Calculations on 2H-SnS2 (P-3m1) with r²SCAN0 yield a calculated bandgap energy of 3.4 eV. In experiments on SnS2 (P-3m1), the band gap is 2.21 eV (single crystal, grown by chemical vapor transport).
With CAM-B3LYP, we obtain for In6S7 (P21/m) (on the r2SCAN structure) a calculated bandgap energy of 3.3 eV. In the lab, it shows a band gap of 0.64 eV (single crystal, electrical conductivity and Hall coefficient against temperature).
Calculations on rhombohedral Sb2Te3 (R-3m) (on the r2SCAN+rVV10 structure) with QSGW yield a calculated bandgap energy of 0.5 eV. Experimentally, Sb2Te3 (R-3m) has a band gap of 0.3 eV (tetradymite, 298 K).
Calculations on BaB6 (Pm-3m) with HSEsol yield a calculated bandgap energy of 0.3 eV.
With r²SCAN0, we obtain for Tl3AsSe3 (R3m) (on the r2SCAN+rVV10 structure) a calculated bandgap energy of 1.8 eV. In the lab, it shows a band gap of 1.3 eV.
With DFT-r2SCAN, we obtain for paraelectric antimony sulfoiodide (Pnma, No. 62) a calculated bandgap energy of 1.9 eV. Experimentally, it has a band gap of 1.89 eV (paraelectric orthorhombic Pnma, single crystal, 300 K, optical absorption spectroscopy).
Calculations on monoclinic sodium trititanate (P2<sub>1</sub>/m, No. 11) with DFT-PBEsol yield a calculated bandgap energy of 3.2 eV. When it is measured, the optical gap is 3.7 eV (pristine, undoped, UV-vis diffuse reflectance).
With MS2, we obtain for orthorhombic SmBiW<sub>2</sub>O<sub>9</sub> (Pnma, No. 62) (remark: 4f levels left out) a calculated bandgap energy of 3.2 eV.